Calculated properties

formula, space group, case, functional, remark, work function [eV], measured
(010) Ir3B2 surface, Fdd2, 12.0 Å thick film, DFT-HSE06, -, 5.17, -
TaIr2, Cmmm, "(010) surface, 12.0 Å film", DFT-r2SCAN, -, 5.08, -
(10-10) V2FePt6 surface, P-62m, 12.7 Å thick film, DFT-r2SCAN, not the ground state, 5.02, -
Mg4ZrAg5, P4/mmm, "(110) surface, 4.5 Å film", DFT-r2SCAN, -, 3.71, -
(100) IrSi surface, P21/c, 4.2 Å thick film, optPBE-vdW, -, 5.28, IrSi (Pnma): work function = 5.08 eV (photoemission in UHV)
(110) Ti2NiAu surface, P4mm, 11.1 Å thick film, DFT-HSE06, -, 4.40, -
(110) Y4AgIn surface, P4/mmm, 10.0 Å thick film, DFT-r2SCAN, -, 3.13, -
(101) Mn3B2 surface, P4/mbm, 7.7 Å thick film, DFT-r2SCAN, doubtful, 4.17, -
La3Pd, -, "slab model of the (100) surface, ca. 7 Å thick, outermost lanthanum exchanged for yttrium", DFT-r2SCAN, -, 2.99, -
(110) Ir3Ni surface, P4/mmm, 7.6 Å thick film, DFT-HSE06, -, 5.53, -
(100) VPd2NiGe2 surface, P21/m, 12.4 Å thick film, DFT-PBEsol, -, 4.67, -
SrNi5P2, Immm, "(010) surface, 12.9 Å film", DFT-r2SCAN, -, 3.52, -
(0001) Au2Bi3 surface, P63/mmc, 20.0 Å thick film, rev-vdW-DF2, -, 4.38, -
As2Te3, -, "As_Te^{0} (6-fold site) in a sheet, supercell size: 35 atoms", DFT-PBEsol, -, 4.87, -
CaCu4Zn4, I4/m, "(101) surface, 3.8 Å film", DFT (LDA), -, 4.22, -
(100) VPt4 surface, I4/m, 9.2 Å thick film, DFT-HSE06, -, 5.06, -
(010) ScHf2NiCu2Al3 surface, Amm2, 22.3 Å thick film, DFT-HSE06, -, 3.49, -
(100) HfPdCuSi2 surface, I-4m2, 7.5 Å thick film, v2-sregTM, -, 4.37, -
MnB4, -, "slab model of the (010) surface, ca. 11 Å thick, outermost boron exchanged for aluminum", DFT-PBEsol, -, 3.93, -
(100) NbFeGe surface, Pnma, 12.5 Å thick film, DFT-PBEsol, -, 4.90, -
(10-10) MgZr6Bi2 surface, P-62m, 13.5 Å thick film, DFT-HSE06, -, 3.40, -
(100) NiBi4 surface, P4/nbm, 13.0 Å thick film, DFT (LDA), -, 4.12, -
(10-10) Ca4Pt3Ag surface, R-3m, 7.1 Å thick film, DFT-PBEsol, -, 3.12, -
Mg4Co, C2/c, "(001) surface, 15.6 Å film", rMS-RPBEl, doubtful, 3.22, -